DFT results

- monoclinic SnPb₂S₂I₂ (No. 12): rev-vdW-DF2 volume 33.4 A^3/atom
- hexagonal FeCo₄Mn (No. 191): OFR2 (remark: doubtful) electronic DOS in a window of about ±0.2 eV centered on the Fermi energy 0.896 states/eV per atom, spin polarization ratio near the Fermi energy -43.12 %, max. atomic spin moment ms 3.202 μ_B
- Sc3InAl2N6 (Pmmm): GGA-PBEsol (remark: doubtful) orientationally averaged electronic relative permittivity εr,∞ 10.17, polarization-averaged long-wavelength refractive index 3.190
- RbSbCl3F (P1): AM05 ΔEf -1.59 eV/atom
- Li2BaCaSb2 (P-3m1), on the lattice of Li2BaCaAs2: r2SCANh calculated Eg (direct) 1.138 eV
- rhombohedral In₂Ga₃P₄Sb (No. 160): HSE06 CBM effective mass 0.09 m_0
- 4H-Ge, -0.8% strain applied along the [112̄0] axis: HSE06 lowest zone-center optical phonon frequency (negative if imaginary) 52.29 cm-1
- orthorhombic V₂ReCuAs₂ (No. 74): GGA-PBEsol ΔEf -0.16 eV/atom
- monoclinic CsNaIn₂O₂ (No. 8): MACE-MPA-0 (machine-learned potential) (remark: without LO-TO splitting) highest Γ-point phonon frequency 335 cm-1
- cubic MgZrIrNi (No. 216): optB86b-vdW volume 15.8 A^3/atom
- cubic Mn₂FeSi (No. 216), at the lattice parameters of Mn₂FeGe: r²SCAN mean nearest-neighbor separation 2.540 Å, average of the 8 shortest interatomic distances from the Si site 2.540 Å
- trigonal ZrTiSnSe₆ (No. 156), +1% strain applied along the [0001] axis: GAM (remark: doubtful: the gap is so narrow that the bands may be crossed or inverted) calculated bandgap energy 0.07 eV
- NbWGe2Si2 (Cmmm): LAK electronic DOS in a window of about ±0.2 eV centered on the Fermi energy 0.248 states/eV per atom
- tetragonal ScAu₃Al₂ (No. 123): PET-MAD-S 1.6 (machine-learned potential) elastic stiffness coefficient c44 38.15 GPa, Poisson's ratio (Voigt–Reuss–Hill average) 0.398
- tetragonal HfSiSe₄ (No. 141): GGA-PBEsol volume 24.1 A^3/atom
- LiScAlBiO6 (R3), +3% uniaxial strain along [1-100], other dimensions held: GGA-PBEsol ΔE vs. the undeformed cell 6.929 meV/atom, stress along the uniaxial loading direction (positive for tension) 6.577 GPa
- Ba4BiTe2Br (I4/mmm): HSE06 ΔEf -1.86 eV/atom
- trigonal ordered In₀.₅Ga₀.₅P (No. 156), under 0.5 GPa: GGA-PBEsol (remark: without LO-TO splitting) highest Γ-point phonon frequency 356 cm-1; vs lab value: In0.5Ga0.5P (alloy, F-43m) at ambient pressure: highest zone-centre phonon 372 cm⁻¹ (infrared transmission)
- tetragonal SrCaZn₂Cl₈ (No. 82): GGA-PBEsol ΔEf -1.84 eV/atom
- Li2Ga2Se3Te (C2), +1% biaxial strain in the (010) plane: PET-OMat-S (machine-learned potential) volume 25.9 A^3/atom
- tetragonal FeRh₂In (No. 123), -4.5% strain along the [100] axis, no transverse cell relaxation: MACE-MPA-0 (machine-learned potential) lowest zone-center optical phonon frequency (negative if imaginary) 116.2 cm-1
- BaSrW2O8 (I-4m2): PET-MAD-S 1.6 (machine-learned potential) incompressibility 62 GPa
- tetragonal Sr₂FeO₂F₂ (No. 139), -1.2% strain applied along the [110] axis: PET-OMat-S (machine-learned potential) lowest zone-center optical phonon frequency (negative if imaginary) 114.3 cm-1
- trigonal InScAl₆N₈ (No. 156): HISS calculated bandgap energy 3.26 eV